DFT results

Compound, Space group, System, Functional, Remark, Result, measured
V5In4, I4/mmm, -, DFT-PBEsol, -, V/N 16.5 Å^3/atom, -
RbGeBi, P63mc, -, N12, -, stiffness matrix element C44 11.43 GPa; Poisson's ratio from the Hill-averaged bulk and shear moduli 0.269; longitudinal wave velocity of the polycrystalline aggregate 2.573 km s⁻¹; transverse acoustic velocity vT in polycrystalline form 1.447 km s⁻¹; Debye temperature from elastic wave velocities 144.5 K, -
Gd2Co2B3C, P1, -, HSEsol, -, net magnetic moment μ 2.04 μB/atom, -
Ge3SnSe2Te2, P4mm, -0.8% uniaxial strain along [110], DFT-r2SCAN, -, V/N 26.3 Å^3/atom, -
PdGeS, Pca21, -, DFT-HSE06, -, V/N 17.0 Å^3/atom, -
SrTaNO2, Ima2, "-4.5% biaxial strain in the (001) plane, other dimensions held", DFT-r2SCAN, -, strain-induced change in total energy 96.29 meV atom⁻¹; mean biaxial stress (tension positive) -28.45 GPa, -
Sn2HfF8, C2/m, -, DSH, -, calculated minimum direct energy gap 6.829 eV, -
Ti-Ru-Rh-Al compound TiRu2RhAl2, P4mm, -, SG4, -, E_f -0.82 eV atom⁻¹, -
SiGeO4, I-4, +3.6% shear strain between [100] and [001], DFT-r2SCAN, -, calculated VBM–CBM gap 5.47 eV, -
CuH4WNTe4, I-4, -, rev-vdW-DF2, -, lowest optical-branch frequency at the BZ center (negative for an imaginary mode) 44.53 cm-1, -
Pb3GeSe4, C2/m, -, rVV10, -, bulk modulus 27 GPa, -
MnAgIn2Te4, I-42m, +1.5% biaxial strain in the (001) plane, HSEsol, -, maximum local spin moment 4.404 μ_B, -
Hf-Ti-Ru-Fe compound HfTiRuFe, P4mm, -, LAK, doubtful, avg. Fermi velocity vF 4.493 10⁵ m/s, -
perfluoromethane phase II, -, -, MN12-SX, -, calculated VBM–CBM gap 11.81 eV, -
YNbN2, P3m1, P3m1 order with 12% unlike pairs, MACE-MPA-0 (machine-learned potential), -, shear modulus (VRH average) 126.2 GPa; polycrystalline Young's modulus (Hill) 319.9 GPa; ω_max(Γ) of the simulation cell 618.0 cm-1; energy relative to the P63/mmc ordering 172.4 meV atom⁻¹; Poisson's ratio from the Hill-averaged bulk and shear moduli 0.268; longitudinal wave velocity of the polycrystalline aggregate 7.564 km s⁻¹, -
Mn-Li-Au compound MnLi4Au, Cmmm, -, SevenNet-l3i5 (machine-learned potential), not the ground state, Debye temperature from elastic wave velocities 263.1 K, -
ZnTe (zinc telluride), P63mc, +1% biaxial strain in the (0001) plane, bond-order (force field), -, V/N 27.7 Å^3/atom, unstrained ZnTe (F-43m): volume = 28.22 Å³/atom (diffraction)
neptunium copper selenide NpCuSe2, P21/c, -, LDA+SOC, -, maximum local spin moment 3.373 μ_B; largest magnitude of the atomic orbital moment μL 3.344 μ_B, -
Zr2Ru3NiSi2Ge, Amm2, -, PET-OMat-S (machine-learned potential), -, E_f -0.62 eV atom⁻¹, -
Mo3Se2S2, C2/m, on the lattice of Bi3Se2S2, SCAN+rVV10, -, electronic density of states near the Fermi level (within about 0.2 eV) 0.265 states/eV per atom; spin polarization around the Fermi energy 100 %; maximum local spin moment 3.470 μ_B, -
CrPt4Ni3, I4/mmm, -1.2% uniaxial strain along [001], DFT-HSE06, -, calculated VBM–CBM gap 0.00 eV, -
Ba-Ag-In-Ga compound Ba2Ag4In3Ga, P-4m2, +0.5% uniaxial strain along [110], DFT-r2SCAN, -, electronic density of states near the Fermi level (within about 0.2 eV) 0.644 states/eV per atom; strain-induced change in total energy 0.028 meV atom⁻¹; uniaxial stress σ (positive in tension) 0.112 GPa, -
Pd-Cu-Ga compound Pd4Cu3Ga, Fmmm, -, DFT-PBEsol, -, V/N 13.2 Å^3/atom, -
Ca2Nb2O7, C2/m, -, DFT-PBEsol, -, V/N 15.8 Å^3/atom, "Ca2Nb2O7 (Pna21): volume = 12.73 Å³/atom (293 K, diffraction)"
C8H6Se2, P21/c, -, PBEsol+D3(BJ), -, calculated minimum direct energy gap 2.406 eV, -
A15 trivanadium silicide, -, +0.75% uniaxial strain along [111], DFT-PBEsol, -, calculated VBM–CBM gap 0.00 eV, "unstrained V3Si (Pm-3n): band gap = 0 eV (a metal, no gap)"
Ti-Ta-Fe-Co compound TiTaFeCo, F-43m, -2% biaxial strain in the (001) plane, DFT (LDA), -, electronic density of states near the Fermi level (within about 0.2 eV) 1.217 states/eV per atom; avg. Fermi velocity vF 2.849 10⁵ m/s; spin polarization around the Fermi energy 0.35 %; maximum local spin moment 0.441 μ_B, -
lead tin selenide Pb4SnSe5, R-3m, -, GFN1-xTB (tight binding), -, V/N 25.2 Å^3/atom, -
V2MoSe6, P1, Cm order, BEEF-vdW, -, electronic density of states near the Fermi level (within about 0.4 eV) 0.466 states/eV per atom, -
Mo-Cr compound Mo3Cr5, P4/mmm, -, DFT-PBEsol, -, V/N 12.8 Å^3/atom, -
Co-Rh compound CoRh, Pnma, -, MACE-MPA-0 (machine-learned potential), -, shear modulus (VRH average) 101.4 GPa; polycrystalline Young's modulus (Hill) 264.1 GPa; Poisson's ratio from the Hill-averaged bulk and shear moduli 0.302; longitudinal wave velocity of the polycrystalline aggregate 5.821 km s⁻¹; transverse acoustic velocity vT in polycrystalline form 3.098 km s⁻¹; Debye temperature from elastic wave velocities 441.5 K, -
Ag-Co-Al compound Ag5CoAl4, P4/mmm, on the lattice of Ir5CoAl4, DFT-r2SCAN, doubtful: the cell isn't fully relaxed, net magnetic moment μ 0.16 μB/atom, -